{"formula": "Sn₃HfSe₈", "sg": "Pm3̄m", "xc": "PET-MAD-S 1.6 (machine-learned potential)", "average volume per atom [Å^3/atom]": 25.3}
{"formula": "ZnMn", "sg": "Pm3̄m", "xc": "DFT-PBEsol", "bulk modulus B0 [GPa]": 134}
{"formula": "Ga₆P₄AsSb", "sg": "Cm", "xc": "DFT-r2SCAN", "remark": "doubtful: it includes the strain energy of another functional's geometry", "formation energy from the elements [eV per atom]": -0.41}
{"formula": "Hf₂CuLaO₆", "sg": "P4/mmm", "xc": "DFT-PBE", "Hill-averaged shear modulus GH [GPa]": 53.81, "polycrystalline Young's modulus (Hill) [GPa]": 145.8, "C11 [GPa]": 308.0, "C12 [GPa]": 65.52, "C13 [GPa]": 110.8}
{"formula": "Ni₃CoSi₈", "sg": "Pm3̄m", "case": "+1% biaxial strain in the (001) plane", "xc": "DFT-PBE", "average volume per atom [Å^3/atom]": 13.3}
{"formula": "Pt₇Li", "sg": "Fm3̄m", "xc": "GFN1-xTB (tight binding)", "average volume per atom [Å^3/atom]": 15.6, "measured": "volume 14.41 Å³/atom (diffraction)"}
{"formula": "SnRuSr₂O₆", "sg": "P4/mmm", "xc": "MACE-MPA-0 (machine-learned potential)", "C44 [GPa]": 69.06}
{"formula": "Zn₂SnMgO₄", "sg": "Cm", "xc": "rev-vdW-DF2", "average volume per atom [Å^3/atom]": 12.5}